First-principles data

Crystal, Symmetry, experiment, Method, Remark, Atomic volume [Å³ per atom]
WSTe, F-43m, -, DFT-PBEsol, -, 21.8
Ni2ZnSnPb3, Cm, -, DFT-r2SCAN, -, 21.3
Cd3HgS3Te, P1, -, SevenNet-l3i5 (machine-learned potential), -, 28.7
Sn3GeS4Se4, Pm, -, rVV10, -, 24.5
BaAg2SnSe2STe, P1, -, SevenNet-l3i5+D3(BJ) (machine-learned potential), -, 27.6
Cs2AgNbS4, Fddd, volume 32.21 Å³/atom (diffraction), PET-MAD-S 1.6+D3(BJ) (machine-learned potential), -, 31.7
AlInGa4SeS5, Cm, -, r2SCAN+D3(BJ), -, 22.9
H3CdSBr3, P1, -, rev-vdW-DF2, -, 23.2
Mg4Co, C2/c, -, DFT-PBEsol, -, 19.3
CoAgAl2, Cmme, -, WC, -, 13.8
Sc3Ni2Ga, P4/mmm, -, DFT-r2SCAN, -, 16.6
Ca4Al3GaO10, Cm, -, MACE-MPA-0+D3(BJ) (machine-learned potential), -, 11.5
Hf2SnSe6, C2/m, -, r2SCAN+D3(BJ), -, 25.8
Mo2As3, C2/m, -, PET-OMAD-S (machine-learned potential), -, 16.9
Sc2GeTe, P63/mmc, -, MACE-MPA-0 (machine-learned potential), -, 23.4
CoCuCrS4, P222, -, DFT (LDA), doubtful, 18.0